| formula | space group | system | functional | remark | electron affinity [eV] | expt. |
|---|---|---|---|---|---|---|
| β-TaNO | P21/c | (001) surface, 10.3 Å film | DFT (PBE) | - | 5.06 | - |
| P-AuBr | - | 2D form, 1 monolayer | r²SCAN+D3(BJ) | - | 3.21 | - |
| orthorhombic GeS | Pnma | 2D form, 1 monolayer | rev-vdW-DF2 | - | 3.54 | GeS (Pnma): electron affinity = 4.11 eV (photoemission ionisation energy minus band gap) |
| sodium zinc antimonide NaZnSb | - | (100)-oriented film, approximately 9 Å thick, with Sn on the outermost Zn sites | HSEsol | - | 3.28 | - |
| manganese bromide MnBr₂ | - | 2D form | PBE+U | - | 3.15 | - |
| scheelite-type AgO₄I | - | (001) face, 8.8 Å slab | DFT (r2SCAN) | - | 6.57 | - |
| InSc2N3 | P-3m1 | (10-10) surface, 11.2 Å film | DFT (PBE) | - | 3.42 | - |
| B2 C1 Se1 | R3m | 2D form, 3 ML | DFT-LDA | doubtful | 3.80 | - |